{"compound": "tetragonal InBP₂", "space_group": "P-4m2", "method": "MACE-MPA-0 (machine-learned potential)", "remark": "without LO-TO splitting", "top zone-centre optical mode [cm⁻¹]": 460}
{"compound": "trigonal elemental selenium", "space_group": "P3₁21", "method": "PBE+D3", "remark": "without LO-TO splitting", "top zone-centre optical mode [cm⁻¹]": 207, "measured": "highest zone-centre phonon 237 cm⁻¹ (trigonal, A1 Raman)"}
{"compound": "tetragonal Sr₃HfTi₂O₉", "space_group": "P4/mmm", "method": "SevenNet-0 (machine-learned potential)", "remark": "without LO-TO splitting", "top zone-centre optical mode [cm⁻¹]": 760}
{"compound": "tetragonal Y₄Pd₄AlBi", "space_group": "P4/m", "method": "PW91", "remark": "without LO-TO splitting", "top zone-centre optical mode [cm⁻¹]": 194}
{"compound": "trigonal SiGe", "space_group": "P-3m1", "method": "Tersoff (force field)", "remark": "without LO-TO splitting", "top zone-centre optical mode [cm⁻¹]": 515, "measured": "Si0.5Ge0.5 (diamond-type random alloy, Fd-3m): highest zone-centre phonon 490 cm⁻¹ (film, 300 K, Raman scattering)"}
{"compound": "B3 zinc monoxide", "system": "+3% biaxial strain in (111), no Poisson relaxation", "method": "rigid-ion Morse (force field)", "remark": "without LO-TO splitting", "top zone-centre optical mode [cm⁻¹]": 410, "measured": "ZnO (P63mc): highest zone-centre phonon 552 cm⁻¹ (the silent B1 mode, at 10 K, by inelastic neutron scattering, on a single crystal)"}
{"compound": "half-Heusler HfNiSi", "system": "-2.25% biaxial strain in (001), no Poisson relaxation", "method": "PET-OMat-S (machine-learned potential)", "remark": "without LO-TO splitting", "top zone-centre optical mode [cm⁻¹]": 340}
{"compound": "delafossite ScCuO2", "space_group": "R-3m", "system": "+1.5% shear strain between [11-20] and [1-100]", "method": "DFT (PBEsol)", "remark": "without LO-TO splitting", "top zone-centre optical mode [cm⁻¹]": 693}
{"compound": "tetragonal Zn₅S₂SeTe₂", "space_group": "I-4m2", "method": "DFT-LDA", "remark": "without LO-TO splitting", "top zone-centre optical mode [cm⁻¹]": 324}
{"compound": "trigonal CsTlI₂", "space_group": "P-3m1", "method": "SCAN", "remark": "without LO-TO splitting", "top zone-centre optical mode [cm⁻¹]": 69}
{"compound": "rhombohedral octalithium stannate", "space_group": "R-3", "method": "PET-OMat-S+D3(BJ) (machine-learned potential)", "remark": "without LO-TO splitting", "top zone-centre optical mode [cm⁻¹]": 665}
{"compound": "CuAu-ordered Ga2AsSb", "space_group": "P-4m2", "system": "+1% biaxial strain in the (001) plane", "method": "PBE+D3(BJ)", "remark": "without LO-TO splitting", "top zone-centre optical mode [cm⁻¹]": 247}
{"compound": "cubic Cu₄InBi", "space_group": "F-43m", "method": "PET-OMat-S (machine-learned potential)", "remark": "without LO-TO splitting", "top zone-centre optical mode [cm⁻¹]": 226}
{"compound": "rhombohedral magnesium tin nitride", "space_group": "R3m", "method": "DFT (PBE)", "remark": "without LO-TO splitting", "top zone-centre optical mode [cm⁻¹]": 643}
{"compound": "trigonal Sr₄AlGa₃Si₄H₄", "space_group": "P3m1", "method": "DFT (PBEsol)", "remark": "without LO-TO splitting", "top zone-centre optical mode [cm⁻¹]": 1213}
{"compound": "layered hexagonal aluminium nitride", "method": "r2SCAN meta-GGA", "remark": "without LO-TO splitting", "top zone-centre optical mode [cm⁻¹]": 704, "measured": "AlN (F-43m): highest zone-centre phonon 646 cm⁻¹ (film, infrared spectroscopic ellipsometry)"}